DFT results

| crystal | space group | case | method | remark | result | measured |
|---|---|---|---|---|---|---|
| hcp magnesium | P6_3/mmc | - | PBEsol | - | atomic volume 22.5 Å³ per atom | volume 23.24 Å³/atom (diffraction) |
| orthorhombic SrHfO3 (strontium hafnate) | Cmcm | +0.5% uniaxial strain along [100] | PBE | - | d_max from O to its first coordination shell 2.099 angstrom; mean lateral strain ε_lat -0.091 % | - |
| orthorhombic Pb5MgS4Se2 | Amm2 | - | LDA | - | theoretical Eg^dir 0.788 eV | - |
| Al3PAs2 | I-4m2 | +2.25% uniaxial strain along [100] | PBEsol | - | atomic volume 22.3 Å³ per atom | - |
| hexagonal CoAg3 | P-6m2 | +2% biaxial strain in the (0001) plane, other dimensions held | PBE | - | DOS near EF (about ±0.2 eV) 0.741 states/eV per atom; avg. Fermi velocity vF 4.380 10⁵ m/s; spin polarization near the Fermi level -58.76 %; maximum site-projected spin moment 1.894 Bohr magnetons; avg. in-plane stress (+ = tension) 4.481 GPa | - |
| orthorhombic CoSnH3 | Cmcm | at 4 GPa | LDA | - | atomic volume 8.8 Å³ per atom | - |
| K2Ta2P3Cl3 | Amm2 | - | MACE-MPA-0 (machine-learned potential) | - | E_form -0.62 eV atom⁻¹ | - |
| cubic PtIrSi | F-43m | - | PBE | - | DOS near EF (about ±0.2 eV) 0.311 states/eV per atom; avg. Fermi velocity vF 9.980 10⁵ m/s | - |
| tetragonal PdSe (palladium(II) selenide) | P4_2/m | - | PBEsol | - | C33 168.4 GPa; C44 14.55 GPa | - |
| rhombohedral InAlAsSb | R3m | on the lattice of InGaAsSb | PBE | - | mean nearest-neighbour distance 2.585 angstrom; average of the 4 shortest interatomic distances from the Al site 2.638 angstrom | - |
| HfCrCSi | R3m | at 6 GPa | PBE | - | DOS near EF (about ±0.2 eV) 0.532 states/eV per atom; avg. Fermi velocity vF 2.343 10⁵ m/s | - |
| cubic K2WCl6 (potassium hexachlorotungstate(IV)) | Fm-3m | - | r2SCAN | - | Poisson's ratio νH in the Hill approximation 0.295; longitudinal wave speed cL in a polycrystal 2.928 km s⁻¹; vt (polycrystal) 1.577 km s⁻¹; elastic-constant Debye temperature TD 176.7 K | - |
| orthorhombic BaTiO3 (BTO) | C222_1 | - | PBE | - | mh* (harmonic average over directions) 1.879 m0 | - |
| tetragonal La2NiTiO6 | P4/mmm | - | RPBE | doubtful: it includes the strain energy of another functional's geometry | E_form -2.61 eV atom⁻¹ | - |
| β-cobalt | - | - | SCAN | - | theoretical VBM–CBM gap 0.00 eV | band gap 0 eV (A1, metallic, no gap) |
| monoclinic SnGeO4 | P2/c | -2% biaxial strain in the (001) plane | PBE | - | theoretical Eg^dir 1.444 eV | - |